Simulation summary

lanthanum cobalt phosphide (LaCoP) (I4$_{1}$md) (ε$_{biax}$ = +1.6% in the (001) plane, all other strains zero) was studied in PBEsol+SOC, where its calculated VBM–CBM gap equals 0.00 eV.
WZrS2Se2 (P3m1) (+0.8% biaxial strain in the (0001) plane) was studied in GFN1-xTB (tight binding) (remark: doubtful: it relaxed to a cell whose proportions differ from the given one's by over 8%), where its calculated smallest valence-to-conduction band gap at the same k-point equals 0.379 eV.
Within HSE06, CsCdP (P4/nmm) is found to have a calculated VBM–CBM gap of 0.94 eV.
Within LDA, Cd$_{5}$SSe$_{3}$Te (R3m) (+1.2% uniaxial deformation along [11$\bar{2}$0]) is found to have an elastic strain energy of 0.457 meV/atom and a longitudinal stress in uniaxial tension (+) or compression (−) of 0.455 GPa.
Within WC, cobalt nitride (CoN) (F$\bar{4}$3m) (under 6 GPa pressure) is found to have an average DOS within approximately ±0.2 eV of the Fermi level of 0.704 states/eV per atom and a mean Fermi velocity ⟨v$_{F}$⟩ of 5.051 10⁵ m/s.
Within OFR2, intermetallic ScAu$_{2}$Sn (P4/mmm) is found to have an E$_{form}$ of -0.53 eV per atom.
Within HSE06, intermetallic HfAuAl (F$\bar{4}$3m) is found to have a calculated VBM–CBM gap of 0.96 eV.
Within HSE06, L12 TiPt3 (Pm-3m) (+2% uniaxial strain along [111]) is found to have an average DOS within approximately ±0.2 eV of the Fermi level of 0.202 states/eV per atom, a mean Fermi velocity ⟨v$_{F}$⟩ of 3.695 10⁵ m/s, an elastic strain energy of 6.965 meV/atom and a longitudinal stress in uniaxial tension (+) or compression (−) of 7.375 GPa.
Within PET-OMAD-S (machine-learned potential), indium cadmium bismuth bromide (InCdBiBr$_{6}$) (P312) is found to have a Hill shear modulus of 5.13 GPa, a VRH-averaged elastic modulus E of 14.02 GPa, a C$_{11}$ of 29.31 GPa, a C$_{12}$ of 18.06 GPa, a C$_{13}$ of 13.50 GPa and a C$_{33}$ of 18.00 GPa.
intermetallic Ta$_{10}$VMo (C2/m) was studied in r²SCAN, where its average volume per atom equals 17.5 A^3/atom.
InAl3TeSe3 (Cm) was studied in HSE06+D3(BJ), where its B$_{0}$ equals 33 GPa.
zincblende MgTe (uniaxial [001] strain of +2%, laterally clamped) was studied in r²SCAN, where its elastic strain energy equals 2.026 meV/atom and its longitudinal stress in uniaxial tension (+) or compression (−) equals 0.955 GPa.
intermetallic Co$_{2}$AgAl (P3m1) was studied in r²SCAN, where its average volume per atom equals 13.4 A^3/atom.
Pb$_{3}$CdSTe$_{3}$ (Amm2) (in the Pb$_{3}$ZnSTe$_{3}$ lattice) was studied in HSE06, where its calculated VBM–CBM gap equals 0.92 eV.
intermetallic BaMgZnGa$_{2}$ (I$\bar{4}$m2) (+1% uniaxial deformation along [110]) was studied in MS-B86bl, where its calculated VBM–CBM gap equals 0.00 eV.
nickel tin nitride (Ni$_{3}$SnN) (Pm$\bar{3}$m) (biaxially strained by +3% in the (111) plane) was studied in MACE-MPA-0 (machine-learned potential), where its average volume per atom equals 12.2 A^3/atom.
Ba$_{2}$Cd$_{2}$Au$_{4}$ZnAg (C222) was studied in PBEsol (remark: without LO-TO splitting), where its top zone-centre optical mode equals 146 cm^-1.
rubidium indium bismuth chloride (Rb$_{2}$InBiCl$_{6}$) (R3) was studied in PET-MAD-S 1.6 (machine-learned potential), where its C$_{44}$ equals 8.23 GPa, its VRH Poisson's ratio equals 0.334, its polycrystalline P-wave velocity equals 2.659 km/s, its polycrystalline transverse sound velocity equals 1.329 km/s and its θ$_{D}$ from the mean sound velocity equals 135.6 K.
Within r²SCAN, lutetium scandium indium fluoride (LuScInF$_{7}$) (Amm2) is found to have a density of 5.069 g/cm^3, a mean NN distance of 2.170 Å, a lattice constant a of 4.178 Å, a lattice parameter b of 6.716 Å, a c-axis lattice parameter of 10.92 Å and a Sc–neighbour distance averaged over the 7 closest atoms of 2.098 Å.
Within HSE06, MnP-type WP (Pnma) (+1.5% biaxial strain in the (001) plane) is found to have an average volume per atom of 14.6 A^3/atom. In the lab, unstrained WP (Pnma) shows a volume of 14.39 Å³/atom (diffraction).
HfTaCSb (P$\bar{6}$m2) was studied in HSE06, where its average volume per atom equals 16.4 A^3/atom.
ceria (CeO$_{2}$) (Fm$\bar{3}$m) (uniaxial [001] strain of +1.5%, laterally clamped) was studied in PBEsol, where its elastic strain energy equals 2.854 meV/atom and its longitudinal stress in uniaxial tension (+) or compression (−) equals 5.207 GPa.
Rb3ClI2 (P-3m1) was studied in PBEsol, where its hole eff. mass (directional harmonic avg.) equals 1.308 m₀, its Hill shear modulus equals 6.11 GPa, its VRH-averaged elastic modulus E equals 15.75 GPa, its C$_{11}$ equals 19.89 GPa and its C$_{12}$ equals 7.16 GPa.
Mg3Y3Zn2Al (P-62m) was studied in HSEsol, where its average volume per atom equals 22.7 A^3/atom.